- cubic AgMoZn6 [Fm-3m]: DFT (r2SCAN) energy of formation 0.0 eV per atom
- rhombohedral BCa2N5 [R-3m]: DFT (r2SCAN) energy of formation -0.9 eV per atom
- Na3Bi [Fm-3m]: r2SCAN+rVV10 energy of formation -0.5 eV per atom [lab value: Na3Bi (P63/mmc): formation enthalpy -180 kJ/mol (powder, experimental enthalpy quoted from thermochemical tables)]
- KSr3Cu4 [P-6m2]: DFT (r2SCAN) energy of formation 0.0 eV per atom
- orthorhombic CsMoRbSe4 [Pnma]: r2SCAN+rVV10 energy of formation -1.0 eV per atom
- (HF)3(NF3) [P1]: HSE06+D3 energy of formation -1.2 eV per atom
- hexagonal CuPb2Sc3Zr3 [P-62m]: DFT (PBE) energy of formation -0.2 eV per atom
- orthorhombic AlPt2Sr2 [Immm]: DFT (r2SCAN) energy of formation -0.9 eV per atom
- monoclinic ordered BiI0.5Cl0.5 [C2/m]: r2SCAN+rVV10 energy of formation -0.6 eV per atom
- hexagonal HgIn2Se2 [P-6m2]: DFT (r2SCAN) energy of formation -0.5 eV per atom
- orthorhombic BNa3O3 [Pnnm]: DFT (r2SCAN) energy of formation -2.1 eV per atom
- tetragonal B24Ba5Na21 [P4/mmm]: DFT (r2SCAN) energy of formation -0.3 eV per atom